Computed values

* Cs3Cu2I5 (space group Pnma): HSE06+D3 volume 39.8 Å³ per atom [measured: volume = 42.61 Å³/atom (diffraction)]
* columbite-(Mn) (manganese(II) niobate): PBE0 volume 11.8 Å³ per atom [measured: volume = 11.73 Å³/atom (diffraction)]
* sinoite (disilicon dinitride oxide): PBE+D3 volume 11.9 Å³ per atom [measured: volume = 11.82 Å³/atom (diffraction)]
* monoclinic CuF2 (space group P21/c): PET-OMATPES (a learned potential that was trained on r2SCAN), at its own relaxed structure and not DFT's volume 11.4 Å³ per atom [measured: volume = 11.57 Å³/atom (diffraction)]